| compound | space group | case | theory | remark | result | experiment |
|---|---|---|---|---|---|---|
| Hf4C3N | Pm-3m | - | PBEsol | doubtful | electronic density of states near the Fermi level (within about 0.4 eV) 0.180 states/eV per atom | - |
| wurtzite aluminum nitride | P63mc | uniaxial strain ∥ [11-20]: -2.25% | PBEsol | - | calculated minimum vertical band gap 4.228 eV | unstrained AlN (wurtzite, P63mc): band gap = 6.23 eV |
| L12 ScGa3 | - | - | PBEsol | - | ΔEf -0.55 eV atom⁻¹ | - |
| ZrGeSb | P4/nmm | at the lattice parameters of TiGeSb | PBEsol | - | mean nearest-neighbour distance 2.725 Å; average Zr-site bond length (9 nearest neighbors) 2.805 Å | - |
| HgZnS2 | P3m1 | - | PBEsol | - | volume per atom 22.2 Å³/atom | - |
| diiridium phosphide | Fm-3m | - | PBEsol | - | volume per atom 14.1 Å³/atom | volume = 14.19 Å³/atom (diffraction) |
| 2H-tin disulfide | P-3m1 | (0001)-plane biaxial strain: -0.5% | r²SCAN+D3(BJ) | - | CBM effective mass 0.43 mₑ | - |
| Y4SeS3 | Pm-3m | - | PET-OMAD-S (machine-learned potential) | - | isotropic aggregate VS 2.605 km s⁻¹; Debye temperature derived from elastic moduli 315.1 K | - |
| NbRuRhCu | P4mm | - | PET-OMat-S (machine-learned potential) | - | lowest optical-branch frequency at the BZ center (negative for an imaginary mode) 101.6 cm⁻¹ | - |
| CaCd2Sb2 | P-3m1 | - | PBE | - | ΔEf -0.47 eV atom⁻¹ | - |
| Li4H3Cl | Pm-3m | - | PBEsol | doubtful | mh* (harmonic average over directions) 1.364 mₑ | - |
| BPSe4 | I-4 | - | PBEsol | - | B0 30 GPa | - |